Simulation summary

Formula & Symmetry & System & measured & Method & Remark & Result \\
\hline
C$_3$NbTa$_2$ & C2/m & C2/m ordering & - & PBE & - & volume 11.2 Å³/atom \\
ordered Sn$_{0.5}$Ge$_{0.5}$O & P4/nmm & (001)-plane biaxial strain: -3% & - & rev-vdW-DF2 & - & lowest optical phonon at the zone centre (negative if imaginary) 52.16 cm⁻¹ \\
Al$_2$Co$_4$NbTi & P$\bar{4}$m2 & (001)-plane biaxial strain: +0.5% & - & PBE & doubtful: the average over energy may be far from the value at the Fermi level itself, and can even change the other way & density of states within about 0.2 eV of the Fermi level 0.916 states/eV per atom \\
Be$_5$Cd$_3$Hg$_3$S$_{12}$Zn & P31m & (0001)-plane biaxial strain: -4.5% & - & r2SCAN & - & volume 18.8 Å³/atom \\
tantalum pentoxide (Ta$_2$O$_5$) & Pbam & - & Ta2O5 (phase not stated): formation enthalpy = -486 kcal/mol (298 K) & PBE & - & formation energy -2.78 eV/atom \\
MnP-type nickel monosilicide & - & (001)-plane biaxial strain: +2% & NiSi (Pnma): highest zone-centre phonon = 398 cm⁻¹ (film, Raman scattering at room temperature) & GFN1-xTB (tight binding) & doubtful: it relaxed to a cell whose proportions differ from the given one's by over 8%; without LO-TO splitting & highest zone-center phonon frequency 278 cm-1 \\
Fe$_2$LaO$_6$Sr & P4/mmm & uniaxial [001] strain of +2% & - & PBEsol & - & net magnetic moment 0.63 μB/atom \\
potassium hexachloromolybdate(IV) (K$_2$MoCl$_6$) & Fm$\bar{3}$m & - & - & revPBE & - & density of states within about 0.2 eV of the Fermi level 0.574 states/eV per atom; spin polarisation near the Fermi level 100 %; largest spin moment on one atom 1.462 μB \\
Al4Sb3P & P-43m & +3% uniaxial strain along [111], other dimensions held & - & HSE06@PBE & - & calculated band gap 1.27 eV \\
CNNbTa & Cm & - & - & LDA & - & density of states within about 0.2 eV of the Fermi level 0.525 states/eV per atom; mean Fermi velocity 3.349 10⁵ m/s \\
GaAlP2 & P3m1 & - & - & r2SCAN & - & static dielectric constant 10.4 \\
Cd$_4$Cr$_6$O$_{13}$ & I$\bar{4}$3m & - & - & PBE+U & - & volume 16.4 Å³/atom \\